DFT results

* sulvanite-type copper tantalum selenide: PET-MAD-S 1.6 (machine-learned potential) cell volume per atom 22.8 Å3/atom
* trigonal InGa2P3 (P3m1): DFT (LDA) (remark: doubtful: it includes the strain energy of another functional's geometry) formation energy per atom -0.31 eV atom⁻¹
* cubic CsO4Cl: DFT-HSE06 computed band gap 7.06 eV
* tetragonal Sr2ZrTiO6 (P4mm): MACE-MPA-0 (machine-learned potential) energy per atom referenced to the P4/mmm structure -1.64 meV/atom
* AuCuSn2 (Imm2): DFT-PBEsol formation energy per atom -0.13 eV atom⁻¹
* trigonal Zr2S3Se (P3m1): optB88-vdW electron effective mass m* 0.56 m_0
* PtAsF, 2D sheet, uniaxially strained in-plane by +3%, normal to a shortest lattice vector: DFT-PBE (remark: doubtful) ionization potential (IP) 5.99 eV
* hexagonal Mg2Ag3In3 (P-6m2), +2.4% (0001) biaxial strain: DFT-PBEsol DOS within ~0.2 eV of E_F 0.307 states/eV per atom
* tetragonal Ga5P2As2Sb (I-4m2): MACE-MPA-0 (machine-learned potential) elastic stiffness c44 48.38 GPa, Hill-averaged Poisson ratio 0.271, empirically predicted hardness H_V 5.400 GPa, polycrystalline longitudinal sound velocity 4.865 km s⁻¹, shear sound speed (polycrystalline) 2.727 km s⁻¹, Debye temperature derived from elastic moduli 315.2 K
* molybdenum disulphide (MoS2), 2D sheet: PW91 computed band gap 1.64 eV
* tetragonal Cs2AgAsCl6 (P4/mmm): DFT-PBEsol bulk modulus B 30 GPa
* spinel MgRh2O4 (Fd-3m), -2% uniaxial strain along [001]: DFT-PBEsol (remark: doubtful) hole effective mass (harmonic mean over directions) 2.874 m_0
* orthorhombic AuCuNiSn (Pmm2): DFT-r2SCAN computed band gap 0.00 eV
* tetragonal Pb3CGe2 (I-4m2): DFT-PBE crystallographic density D_x 7.672 g cm⁻³, nearest-neighbor distance averaged over all atoms 2.587 Å, a-axis length 4.252 Å, unit-cell parameter c 18.65 Å, average distance from the Pb site to its first coordination shell 2.587 Å
* tausonite (STO): DFT (LDA) electron effective mass m* 0.52 m_0 [experimental value: electron mass = 1.8 mₑ (roughly, a density-of-states mass, at light doping, below 9 K, from the electronic specific heat, on Nb-doped single crystals)]
* hexagonal LaCrGe3 (P63/mmc), -2% (0001) biaxial strain: CHGNet 0.3.0 (machine-learned potential) energy difference ΔE with respect to the unstrained lattice 5.324 meV/atom, mean in-plane stress (negative in compression) -2.192 GPa
* trigonal HgCdS2 (P3m1), using the HgZnS2 cell parameters: DFT-HSE06 computed minimum direct band gap 1.349 eV
* monoclinic W2TiRuO8 (Pm), +1.5% (001) biaxial strain: PET-OMAD-S (machine-learned potential) cell volume per atom 10.9 Å3/atom
* tetradymite-type Sb2SeTe2, -0.75% (0001) biaxial strain: PBE+D3(BJ) (remark: without LO-TO splitting) highest optical phonon frequency at Γ 183 cm^-1 [experimental value: unstrained Sb2SeTe2 (rhombohedral tetradymite-type, R-3m): highest zone-centre phonon = 168 cm⁻¹ (300 K, polarised micro-Raman)]
* tetragonal yttrium tetraboride (YB4) (P4/mbm): DFT (LDA) DOS within ~0.4 eV of E_F 0.108 states/eV per atom
* trigonal Mg3Zn5O8 (P3m1), uniaxial strain ∥ [1-100]: +2%: DFT-PBE hole effective mass (harmonic mean over directions) 0.853 m_0, energy difference ΔE with respect to the unstrained lattice 1.932 meV/atom, stress along the uniaxial loading direction (positive for tension) 2.198 GPa
* Ge3Sn (P3m1): DFT-PBE crystallographic density D_x 5.197 g cm⁻³, nearest-neighbor distance averaged over all atoms 2.560 Å, a-axis length 4.229 Å, unit-cell parameter c 13.89 Å, mean bond length between the Sn site and its 4 nearest neighbours 2.643 Å
* orthorhombic WVO4 (Cmmm), -2% (001) biaxial strain: DFT-PBE cell volume per atom 10.3 Å3/atom
* monoclinic Cd3ZnSe4 (Cm): HSE06@PBE computed band gap 1.43 eV